Calculated properties

| compound | space group | system | lab value | functional | remark | result |
|---|---|---|---|---|---|---|
| In$_{2}$Ga$_{3}$AlSb$_{6}$ | Cm, monoclinic | - | - | PET-MAD-S 1.6 (machine-learned potential) | - | wavenumber of the lowest-lying optical phonon at the Brillouin zone centre (negative if imaginary) 38.76 1/cm |
| Pt$_{8}$Ge$_{3}$Si$_{5}$ | Pm, monoclinic | - | - | PET-OMAD-S (machine-learned potential) | - | wavenumber of the lowest-lying optical phonon at the Brillouin zone centre (negative if imaginary) 22.12 1/cm |
| SiGe | R$\bar{3}$m, rhombohedral | uniaxially strained by +3% along [11$\bar{2}$0] | - | PET-MAD-S 1.6 (machine-learned potential) | - | wavenumber of the lowest-lying optical phonon at the Brillouin zone centre (negative if imaginary) 90.08 1/cm |
| Ca2ZrTiO6 | P4/mmm | - | - | rigid-ion Morse (force field) | - | wavenumber of the lowest-lying optical phonon at the Brillouin zone centre (negative if imaginary) -36.34 1/cm |
| WMo$_{3}$S$_{8}$ | Imm2, orthorhombic | - | - | PET-OMat-S+D3(BJ) (machine-learned potential) | - | wavenumber of the lowest-lying optical phonon at the Brillouin zone centre (negative if imaginary) 26.29 1/cm |
| rhombohedral SbI$_{3}$ | - | - | electronic permittivity = 4.4 (along c), refractive index = 2.78 (at 589 nm, 298 K), size of the birefringence = 0.46 (single crystal, at 700 nm, 295 K, uniaxial negative) | PBE+D3(BJ) | - | wavenumber of the lowest-lying optical phonon at the Brillouin zone centre (negative if imaginary) 36.06 1/cm; average high-frequency dielectric constant 7.564; orientationally averaged refractive index in the long-wavelength limit 2.750; signed birefringence (n$_{ε}$ − n$_{ω}$) -0.335 |
| Au$_{2}$CuInSb | P3m1, trigonal | - | - | PET-OMAD-S (machine-learned potential) | - | wavenumber of the lowest-lying optical phonon at the Brillouin zone centre (negative if imaginary) 43.47 1/cm |
| cubic BaZrO$_{3}$ | Pm$\bar{3}$m, cubic | +4.5% isotropic strain within the (001) plane | - | MACE-MPA-0 (machine-learned potential) | - | wavenumber of the lowest-lying optical phonon at the Brillouin zone centre (negative if imaginary) -132.1 1/cm |
| wurtzite MgSe | - | - | - | PBEsol | - | wavenumber of the lowest-lying optical phonon at the Brillouin zone centre (negative if imaginary) 53.91 1/cm |
| Al$_{3}$P$_{2}$As | Imm2, orthorhombic | - | - | PBE | - | wavenumber of the lowest-lying optical phonon at the Brillouin zone centre (negative if imaginary) 113.1 1/cm |
| Mg$_{5}$CuO$_{6}$ | C2/m, monoclinic | - | - | SevenNet-0 (machine-learned potential) | - | wavenumber of the lowest-lying optical phonon at the Brillouin zone centre (negative if imaginary) 148.9 1/cm |
| TaVP2 | Pmm2 | - | - | PET-MAD-S 1.6 (machine-learned potential) | - | wavenumber of the lowest-lying optical phonon at the Brillouin zone centre (negative if imaginary) 137.1 1/cm |
| cubic BaSnO$_{3}$ | Pm$\bar{3}$m, cubic | uniaxially strained by -0.5% along [111] | - | PBEsol | - | wavenumber of the lowest-lying optical phonon at the Brillouin zone centre (negative if imaginary) 124.5 1/cm |
| YLu3Ni4Sb4 | P-43m | at 6 GPa | - | r2SCAN | - | wavenumber of the lowest-lying optical phonon at the Brillouin zone centre (negative if imaginary) 91.10 1/cm |
| CsKCa2Sb2 | Pmmm | - | - | PET-MAD-S 1.6 (machine-learned potential) | - | wavenumber of the lowest-lying optical phonon at the Brillouin zone centre (negative if imaginary) 22.82 1/cm |
| HfZrO4 | P-4m2 | - | - | PET-OMAD-S (machine-learned potential) | - | wavenumber of the lowest-lying optical phonon at the Brillouin zone centre (negative if imaginary) 98.84 1/cm |
| CuAu-type InGaP$_{2}$ | - | - | - | PBE | - | wavenumber of the lowest-lying optical phonon at the Brillouin zone centre (negative if imaginary) 80.64 1/cm |
| TiMo | Cmmm, orthorhombic | uniaxially strained by +1% along [010] | - | LDA | - | wavenumber of the lowest-lying optical phonon at the Brillouin zone centre (negative if imaginary) 182.9 1/cm |
| WMoS$_{2}$Se$_{2}$ | Cm, monoclinic | shear strain of +2.4% between the [010] and [001] directions | - | PBE+D3(BJ) | - | wavenumber of the lowest-lying optical phonon at the Brillouin zone centre (negative if imaginary) 117.1 1/cm; average high-frequency dielectric constant 13.34; orientationally averaged refractive index in the long-wavelength limit 3.652 |
| trirutile MgSb$_{2}$O$_{6}$ | - | +1.5% isotropic strain within the (001) plane | - | PBE | - | wavenumber of the lowest-lying optical phonon at the Brillouin zone centre (negative if imaginary) 105.6 1/cm |
| RbPbCl$_{3}$ | Pm$\bar{3}$m, cubic | pressure: 2 GPa | - | PET-OMat-S (machine-learned potential) | - | wavenumber of the lowest-lying optical phonon at the Brillouin zone centre (negative if imaginary) -38.64 1/cm |
| wurtzite BP | P63mc | - | BP (zincblende, F-43m): electronic permittivity = 8.6 | PBEsol | - | wavenumber of the lowest-lying optical phonon at the Brillouin zone centre (negative if imaginary) 209.6 1/cm; average high-frequency dielectric constant 9.261 |
| SnSiO$_{4}$ | Cmmm, orthorhombic | -1.5% isotropic strain within the (001) plane | - | rigid-ion Morse (force field) | - | wavenumber of the lowest-lying optical phonon at the Brillouin zone centre (negative if imaginary) -229.5 1/cm |
| Ti | P6/mmm | +1% uniaxial strain along [11-20] | - | r2SCAN | - | wavenumber of the lowest-lying optical phonon at the Brillouin zone centre (negative if imaginary) 143.7 1/cm |
| NaC$_{8}$ | Fddd, orthorhombic | - | - | PET-OMAD-S (machine-learned potential) | - | wavenumber of the lowest-lying optical phonon at the Brillouin zone centre (negative if imaginary) 58.63 1/cm |
| tetragonal HfO$_{2}$ | - | shear strain of +4.5% between the [100] and [001] directions | - | PBE | doubtful | wavenumber of the lowest-lying optical phonon at the Brillouin zone centre (negative if imaginary) 55.39 1/cm |
| TaNbC$_{2}$ | R$\bar{3}$m, rhombohedral | - | - | PET-MAD-S 1.6 (machine-learned potential) | - | wavenumber of the lowest-lying optical phonon at the Brillouin zone centre (negative if imaginary) 79.51 1/cm |
| Mg$_{2}$CdZnSe$_{4}$ | P4/mmm, tetragonal | - | - | PBEsol | - | wavenumber of the lowest-lying optical phonon at the Brillouin zone centre (negative if imaginary) -34.82 1/cm |
| Ta$_{2}$Mo$_{2}$Ge$_{3}$Si$_{5}$ | Amm2, orthorhombic | - | - | MACE-MPA-0 (machine-learned potential) | - | wavenumber of the lowest-lying optical phonon at the Brillouin zone centre (negative if imaginary) 92.43 1/cm |
| WZ InP | - | uniaxially strained by -1% along [0001] | - | r²SCAN+D4 | - | wavenumber of the lowest-lying optical phonon at the Brillouin zone centre (negative if imaginary) 52.11 1/cm |
| CdBe$_{4}$Se$_{5}$ | I$\bar{4}$m2, tetragonal | - | - | SevenNet-0+D3(BJ) (machine-learned potential) | - | wavenumber of the lowest-lying optical phonon at the Brillouin zone centre (negative if imaginary) 39.39 1/cm |
| NbP | P$\bar{6}$m2, hexagonal | - | - | PBE | - | wavenumber of the lowest-lying optical phonon at the Brillouin zone centre (negative if imaginary) 328.2 1/cm |